| Compound | Symmetry | System | Functional | Remark | Theoretical electronic band gap [eV] | experimental value |
|---|---|---|---|---|---|---|
| monoclinic In-Ga-Bi compound In₆GaBi₂ | C2/m | (100) surface, film thickness 9.2 Å | HSE | - | 0.00 | - |
| Hf2CrN3 | I4/mmm | - | HSE | - | 0.00 | - |
| Ca-Zn-Al compound CaZn₂Al₂ | - | thin (100)-oriented layer, ~8 Å thick, outermost Al replaced by Ge | r²SCAN | - | 0.00 | - |
| KAuCl2 | C2/m | (010) surface, 14.8 Å film | HISS | - | 5.50 | - |
| tetragonal Sc-Ir-Bi compound Sc₄IrBi₂ | I4/mcm | (101) surface, film thickness 12.3 Å | HSE12 | - | 0.00 | - |
| hexagonal Ir-Zn-Ga compound IrZnGa | P6̄2m | (101̄0) surface, film thickness 14.4 Å | HSE | - | 0.00 | - |
| hexagonal Zr-Ta compound ZrTa₂ | P6₃/mmc | (101̄0) surface, film thickness 14.4 Å | HISS | - | 0.00 | - |
| anti-CdI2-type dititanium oxide | - | - | TM | - | 0.00 | - |
| cubic Sc-Pt-Ag-In compound ScPtAgIn | F4̄3m | (110) surface, film thickness 11.6 Å | HSE | - | 0.00 | - |
| rhombohedral ordered In₀.₇₅Ga₀.₂₅Te | R3̄m | - | r²SCAN | - | 0.00 | - |
| Mg3IrAu2 | P4/mmm | (110) surface, 6.6 Å film | r²SCAN | - | 0.00 | - |
| tetragonal ScFeSi (scandium iron silicide) | P4/nmm | (100) surface, film thickness 9.7 Å | r²SCAN | doubtful | 0.00 | - |
| tetragonal Mg-Y-Sc compound MgY₂Sc | P4mm | - | SCAN+rVV10 | - | 0.00 | - |
| orthorhombic Zr₂Ti₂Si₃GeTe₄ | Fmm2 | - | HISS | doubtful: it relaxed to a cell whose proportions differ from the given one's by over 8% | 0.00 | - |
| rhombohedral Sc-Pt-Au-Zn compound Sc₄PtAu₂Zn | R3̄m | - | GGA-PBEsol | - | 0.00 | - |
| rhombohedral Cu₂SnBr₆ (copper tin bromide) | R3̄ | - | HSE06+D3 | - | 1.61 | - |
| orthorhombic W-Pd compound WPd₂ | Immm | (100) surface, film thickness 6.9 Å | r²SCAN+SOC | - | 0.00 | - |
| hexagonal Mg-Sc-Ni compound MgScNi | P6̄2m | (101̄0) surface, film thickness 6.1 Å | HSE | - | 0.00 | - |
| GeSi3C3Sn | Amm2 | - | HSE | - | 0.00 | - |
| tetragonal NaMg₂AlS₄ (sodium magnesium aluminum sulfide) | I4̄2m | - | r²SCAN+rVV10 | - | 4.03 | - |
| rhombohedral NaLuSe₂ (sodium lutetium selenide) | R3̄m | - | r²SCAN+SOC | - | 2.15 | - |
| Ba-Mg-Au compound BaMgAu₂ | - | thin (112̄0)-oriented layer, approximately 14 Å thick, indexed in the ordered unit cell, with Ag on the outermost Au sites | HSE12 | - | 0.00 | - |
| orthorhombic Sn₂InSbTe₅ | Cmc2₁ | - | HSE | - | 1.12 | - |
| orthorhombic Mo-Co compound MoCo₂ | Cmcm | (001) surface, film thickness 8.2 Å | WC | - | 0.00 | - |
| zirconia (ZrO₂) | - | thin (110)-oriented layer, ~7 Å thick, outermost O replaced by Se | HSE | - | 0.31 | - |
| Cu6Zn5Ge | P2/m | (001) surface, 12.7 Å film | HSE | - | 0.00 | - |
| LaCoGe₂ (lanthanum cobalt germanide) | - | thin (001)-oriented layer, ca. 8 Å thick | DFT-LDA | - | 0.00 | - |
| tetragonal SrZn₂Ge₂ (strontium zinc germanide) | P4/nmm | - | HSE12s | - | 0.00 | SrZn2Ge2 (I4/mmm): band gap 0 eV (metallic, no gap) |
| scheelite-type rubidium perrhenate | - | (001) surface, film thickness 6.5 Å | GW (G0W0 from r²SCAN) | - | 8.69 | - |
| MnRu2Sn | Fm-3m | - | HSE | not the ground state | 0.00 | - |
| orthorhombic Zr₂CuGe₄ (zirconium copper germanide) | Cmcm | (001) surface, film thickness 9.4 Å | r²SCAN | - | 0.00 | - |
| monoclinic Cd₂Si₂PAs₃ | C2 | - | evGW@r²SCAN | - | 1.79 | - |